According to PBEsol+D3(BJ), KCd2InSe4 in I-42m (+3% biaxial strain in the (001) plane, other dimensions held) has a theoretical band gap of 0.34 eV.
At the r2SCAN+D3(BJ) level, AgHSe in Aem2 (+3% biaxial strain in the (100) plane, other dimensions held) shows a theoretical band gap of 1.61 eV.
At the GGA-PBEsol level, Zn2HfSnO6 in P2_1/c shows a theoretical band gap of 2.42 eV.
At the HSE level, MgTi2Rh3 in P4/mmm shows a theoretical band gap of 0.00 eV.
At the DSH level, CaSnN2 in P4/nmm shows a theoretical band gap of 1.84 eV. As measured, CaSnN2 (R-3m) has a band gap of 2.3 eV (UV-vis diffuse reflectance).
At the HSE level, InGa3P4 in P3m1 (-2.4% biaxial strain in the (10-10) plane) shows a theoretical band gap of 1.42 eV.
According to rVV10, Pt2InF8 in C2/m has a theoretical band gap of 0.00 eV.
According to HSE, GaAl2BP4 in Pmm2 (at 3 GPa) has a theoretical band gap of 1.60 eV.
According to HSE, ZnInAlS4 in I-4 (-1.5% biaxial strain in the (100) plane) has a theoretical band gap of 3.27 eV.
At the r²SCAN level, ordered ScP0.25As0.25Sb0.5 in P2/m shows a theoretical band gap of 0.00 eV.
At the M06-SX level, orthorhombic magnesium silicon nitride in Pna2_1 (+0.8% biaxial strain in the (001) plane) shows a theoretical band gap of 5.79 eV. Experimentally, unstrained MgSiN2 (wurtzite-type superstructure, orthorhombic, Pna21) has a band gap of 5.6 eV (powder, X-ray absorption and emission spectroscopy).
At the r2SCAN-L level, CaRuRhP2 in I-4m2 (on the lattice of SrRuRhP2) shows a theoretical band gap of 0.00 eV.
At the HSE level, Sr2AuO2F in R-3m shows a theoretical band gap of 3.80 eV.
According to mBJ, KAcSnPbSe4 in I-4m2 has a theoretical band gap of 0.86 eV.
According to HSE, Y2VSbO8 in I-4m2 (on the lattice of Y2VAsO8) has a theoretical band gap of 5.35 eV.
At the r²SCAN level, ScTiRuFe in F-43m (on the lattice of ScZrRuFe) (remark: doubtful) shows a theoretical band gap of 0.00 eV.
According to HISS, Lu2TaBiO8 in C2 has a theoretical band gap of 3.68 eV.
According to HSE06+D3(BJ), As4O7 in P-1 has a theoretical band gap of 3.92 eV.
At the HSE level, Ni8Al3B in P422 shows a theoretical band gap of 0.00 eV.
At the rSCAN level, ordered Ga0.75Al0.25P0.25Sb0.75 in Amm2 (on the lattice of Ga3AlPAs3) shows a theoretical band gap of 0.22 eV.
According to HISS, MgYCu2 in Fm-3m (on the lattice of MgYAu2) has a theoretical band gap of 0.00 eV.
At the HSE level, Cu2CdSnS2Te2 in Fmm2 shows a theoretical band gap of 0.62 eV.
According to CAM-B3LYP, V2MoO8 in Cmm2 (+2% uniaxial strain along [001]) has a theoretical band gap of 5.29 eV.
At the WC level, MgIr3 in Imm2 (-2.25% biaxial strain in the (001) plane) shows a theoretical band gap of 0.00 eV.